With DFT (PBE), we obtain for SeTe2Zn3 [P3m1] a volume of 27.5 Å3/atom.
Calculations on BiPbPd [I4mm] with optB88-vdW yield a volume of 26.8 Å3/atom.
Experiment gives NiSi (Pnma) a volume of 12.10 Å³/atom (diffraction). Calculations on nickel monosilicide [P63/mmc] with GFN1-xTB (tight binding) yield a volume of 16.5 Å3/atom.
Calculations on BaPbZr2O6 [Pmm2] (+3% biaxial strain in the (001) plane) with DFT (PBE) yield a volume of 15.7 Å3/atom.
Measurements on unstrained BaTe (Fm-3m) find a volume of 42.62 Å³/atom (diffraction). Calculations on rock-salt barium monotelluride (+2.4% [001] uniaxial strain) with DFT (r2SCAN) yield a volume of 45.3 Å3/atom.
Measurements on LiI (Fm-3m) find a volume of 27.00 Å³/atom (diffraction). With PBE+D3(BJ), we obtain for rock-salt lithium iodide a volume of 25.2 Å3/atom.
Calculations on GePtS2Se2 [P3m1] with PBE+D3(BJ) yield a volume of 20.1 Å3/atom.
Calculations on WC-type tantalum monoarsenide with PET-OMat-S (machine-learned potential) yield a volume of 17.6 Å3/atom.
In experiments on MnV (Pm-3m), the volume is 12.19 Å³/atom (diffraction). Calculations on MnV [Pm-3m] with DFT (PBE) yield a volume of 11.8 Å3/atom.
Calculations on MoN6Nb5 [P-6m2] (biaxially strained by -0.8% in the (0001) plane) with MACE-MPA-0 (machine-learned potential) yield a volume of 10.6 Å3/atom.
With PET-OMAD-S (machine-learned potential), we obtain for GaO8P2Sc [P-4] (biaxially strained by +1% in the (001) plane) a volume of 17.5 Å3/atom.
Calculations on Cl6CsKSn [P4/nmm] with DFT (PBEsol) yield a volume of 29.0 Å3/atom.